Computed values

Q: What does RPBE give for Al_{Sb}^0 in Al2PSb (R3m) (supercell of 28 atoms)?
A: The computed largest eigenvalue gap in the neighborhood of the Fermi level is 0.211 eV and the computed ε(lowest unoccupied) − ε(highest occupied) is 0.000 eV.

Q: What does HSE06@PBE give for W2ZnMgO8 (P2)?
A: The computed largest eigenvalue gap in the neighborhood of the Fermi level is 4.869 eV and the computed ε(lowest unoccupied) − ε(highest occupied) is 4.869 eV.

Task: estimate the HSE03 result for Va_{Cu}^0 (site 2 of 4) in Cu2AuI3 (P3m1) (supercell of 36 atoms).
Answer: computed largest eigenvalue gap in the neighborhood of the Fermi level 1.653 eV and computed ε(lowest unoccupied) − ε(highest occupied) 0.000 eV

Task: estimate the PBE0@PBE result for Ga2In2SSe3 (P3m1).
Answer: computed largest eigenvalue gap in the neighborhood of the Fermi level 1.829 eV and computed ε(lowest unoccupied) − ε(highest occupied) 1.829 eV

Q: What does GGA-PBE give for cubic perovskite CdRbF3?
A: The computed largest eigenvalue gap in the neighborhood of the Fermi level is 3.183 eV and the computed ε(lowest unoccupied) − ε(highest occupied) is 3.183 eV.

Q: What does PBEsol0 give for Va_{O}^0 (site 3 of 4) in a sheet of W4S3O5 (supercell of 36 atoms)?
A: The computed largest eigenvalue gap in the neighborhood of the Fermi level is 2.162 eV and the computed ε(lowest unoccupied) − ε(highest occupied) is 2.162 eV.

Q: What does PBE0@PBE give for BN (Fmm2)?
A: The computed largest eigenvalue gap in the neighborhood of the Fermi level is 5.394 eV and the computed ε(lowest unoccupied) − ε(highest occupied) is 5.394 eV.
Experiment gives BN (phase not stated) a band gap of 5.8 eV (298 K).

Q: What does PBE+D3(BJ) give for S_{Se}^0 (site 2 of 2) in GaIn3Se2S2 (P3m1) (supercell of 32 atoms)?
A: The computed largest eigenvalue gap in the neighborhood of the Fermi level is 0.529 eV and the computed ε(lowest unoccupied) − ε(highest occupied) is 0.529 eV.

Q: What does r²SCAN+rVV10 give for a neutral Y-on-Sc antisite in Y2ScInN4 (I-4m2) (32-atom cell)?
A: The computed largest eigenvalue gap in the neighborhood of the Fermi level is 1.220 eV and the computed ε(lowest unoccupied) − ε(highest occupied) is 1.220 eV.

Q: What does rev-vdW-DF2 give for GeSi3 (Cm)?
A: The computed largest eigenvalue gap in the neighborhood of the Fermi level is 0.537 eV and the computed ε(lowest unoccupied) − ε(highest occupied) is 0.537 eV.

Q: What does rSCAN give for Zr_{Co}^0 in BiCo4Zr4Sb3 (P-43m) (supercell of 24 atoms)?
A: The computed largest eigenvalue gap in the neighborhood of the Fermi level is 0.288 eV and the computed ε(lowest unoccupied) − ε(highest occupied) is 0.288 eV.

Task: estimate the HSE06@PBE result for Al4CdZnO8 (F-43m).
Answer: computed largest eigenvalue gap in the neighborhood of the Fermi level 4.750 eV and computed ε(lowest unoccupied) − ε(highest occupied) 4.750 eV

Task: estimate the PBE0@PBE result for SnSiO4 (C2221).
Answer: computed largest eigenvalue gap in the neighborhood of the Fermi level 5.610 eV and computed ε(lowest unoccupied) − ε(highest occupied) 5.610 eV

Q: What does HSE give for Va_{Al}^0 in wurtzite AlP (P63mc) (supercell of 36 atoms) (remark: doubtful)?
A: The computed largest eigenvalue gap in the neighborhood of the Fermi level is 1.564 eV and the total spin moment per cell is 3 μ_B.
When undoped AlP (F-43m) is measured, the band gap is 2.45 eV (300 K, indirect absorption edge).

Q: What does GGA-PBE give for Al3Ga3P2As4 (P3m1)?
A: The computed largest eigenvalue gap in the neighborhood of the Fermi level is 0.920 eV and the computed ε(lowest unoccupied) − ε(highest occupied) is 0.920 eV.

Task: estimate the PBE0@PBE result for O_{i}^0 in Zn2MgTe3 (P3m1) (supercell of 24 atoms).
Answer: computed largest eigenvalue gap in the neighborhood of the Fermi level 2.742 eV and computed ε(lowest unoccupied) − ε(highest occupied) 2.742 eV